Calculations on LiHg₂AlO₄ (P2/c, monoclinic) with r2SCAN meta-GGA yield a density of 7.32 g/cm³, an energy above competing phases of 100 meV/atom and a cohesive energy of 3.76 eV/atom.

With r2SCAN meta-GGA, we obtain for PdHf24Ti7O64 (Cm) a volume of 10.9 Å³ per atom.

Calculations on Ag₂IF (Cmce, orthorhombic) with DD-RSH-CAM with spin-orbit coupling yield a calculated band gap of 2.36 eV.

Calculations on Sr₃Ti₁₄N₂₁ (P3, trigonal) with r2SCAN meta-GGA yield a volume of 12.4 Å³ per atom.

With a hybrid's calculation of manganese's light (HSE06 ΔSCF on r2SCAN+U's structure, scaled to measurement), we obtain for Zn₅SbO₇F (Pmn2₁, orthorhombic) an energy of Mn²⁺'s emission of 2.43 eV.

Calculations on CuMg₃₀GaV₁₆O₇₂ (P3, trigonal) with r2SCAN meta-GGA yield an electron mass in the lightest direction of 23.51 mₑ, an electron mass in the heaviest direction of 44.83 mₑ, an electrons' distance to the next band at their edge of 0.08 eV, an electrons' least distance to the next band, among the states near their edge of 0.06 eV, a distance from the electrons' edge to the other spin's of 0.00 eV and a holes' distance to the next band at their edge of 0.00 eV.

Calculations on Y₃Ga₃Ir₂O₁₂ (Ia3̄d, cubic) with r2SCAN meta-GGA yield a volume of 11.9 Å³ per atom.

Calculations on In₄TaF₉ (P4̄3m, cubic) with r2SCAN+rVV10 yield a formation energy of -2.40 eV per atom.

Calculations on the (100) K₄Nb₉O₁₆ surface (Fmm2, orthorhombic) with DFT-LDA yield a work function of 2.45 eV.

With r2SCAN meta-GGA, we obtain for LuAlO3 (Pnma) an electronic permittivity by r2SCAN of 3.83.

Calculations on Ho2W3O12 (R-3c) with HSE06 hybrid DFT (remark: 4f levels left out) yield a calculated least direct gap of 6.23 eV and a calculated band gap with spin-orbit coupling of 6.13 eV.

With r2SCAN+rVV10, we obtain for Sc₃TaC₃ (I4₁32, cubic) an energy above competing phases of -11 meV/atom and a states at Fermi level of 0.30 per eV per atom.

Calculations on the (011̄5) Zr₂Cd₃ surface (R3̄m, rhombohedral) with DFT (PBEsol) yield a work function of 4.15 eV.

With HSE06 hybrid DFT, we obtain for MgZnAl₂GeTe₃ (Pc, monoclinic) a calculated least direct gap of 1.93 eV, a density of 4.29 g/cm³ and an energy above competing phases of 36 meV/atom.

Calculations on Cu₆Zn₇Al₄Se₁₆ (P1, triclinic) with HSE06 hybrid DFT yield a calculated band gap of 1.77 eV.

With r2SCAN+rVV10, we obtain for Cs₄Li₂SiAs₂Te₂ (P2/c, monoclinic) a volume of 34.9 Å³ per atom.

Calculations on V₅TcNi₂ (P4̄m2, tetragonal) with r2SCAN meta-GGA yield a shear modulus of 108 GPa and a Young's modulus of 279 GPa.

With r2SCAN+rVV10, we obtain for Zr₂AlN MAX phase a magnetic moment of 0.00 μB per atom.

Calculations on a (010)-oriented surface of sodium tetrasilicate (Na₂Si₄O₉) (Ccc2, orthorhombic) with r2SCAN+rVV10 yield a semilocal ionisation energy of 5.82 eV and a semilocal electron affinity of 0.52 eV.

Calculations on the (110) Mg₄CdV₃F₁₆ surface (Imm2, orthorhombic) with r2SCAN+U yield a surface energy of 0.81 J/m².

Calculations on CuGa₇Al₇BiAs₁₆ (C2, monoclinic) with HSE06 hybrid DFT yield a calculated band gap of 0.00 eV.

With r2SCAN meta-GGA, we obtain for Ba₃O₂(O₂) (P6₃mc, hexagonal) a bulk modulus of 50 GPa.

With HSE06, with the vacuum from r2SCAN, we obtain for a (101̄4)-oriented surface of lanthanum oxynitrate (LaO(NO₃)) (R32, rhombohedral) an ionisation energy by HSE06 at the most stable face of 6.58 eV.

With r2SCAN meta-GGA, we obtain for Ti₂ZnSb₃ (R3m, rhombohedral) a shear modulus of 26 GPa and a Young's modulus of 70 GPa.

With r2SCAN meta-GGA, we obtain for Ti₁₀Nb₂Mo₄N₁₅ (I4/mmm, tetragonal) a volume of 10.0 Å³ per atom.

Calculations on alpha-pentalithium aluminate with r2SCAN meta-GGA yield an electronic permittivity by r2SCAN of 2.68.

With r2SCAN+rVV10, we obtain for NaBaSr2GaSbAsTe2 (P21/c) a volume of 33.1 Å³ per atom.

Calculations on Zr₇RhIn₂ (P4/mmm, tetragonal) with r2SCAN meta-GGA yield a density of 7.55 g/cm³, an energy above competing phases of 30 meV/atom, a cohesive energy of 5.38 eV/atom and a states at Fermi level of 0.69 per eV per atom.

With r2SCAN+rVV10, against HSE06's band edges, we obtain for Zn substituting for Al in Al₂Te₂S (Imm2, orthorhombic) a Zn's acceptor level above the valence-band top of 0.70 eV and a defect's deepest level, from the nearer band edge of 0.70 eV.

With the study of adsorption in HSE06 (starting from r2SCAN's structures), we obtain for the (0001) surface of TaPt12Sn3 (R-3m) an adsorption energy of H by HSE06 of -0.92 eV, an adsorption energy of S by HSE06 of -1.17 eV and an adsorption energy of H less that of S by HSE06 of 0.26 eV.

With r2SCAN meta-GGA, we obtain for Na₂NdHSiO₄ (I4/mcm, tetragonal) a shear modulus of 53 GPa and a Young's modulus of 132 GPa.

Calculations on NiPt₃ (P1̄, triclinic) with r2SCAN meta-GGA yield a calculated band gap of 0.00 eV.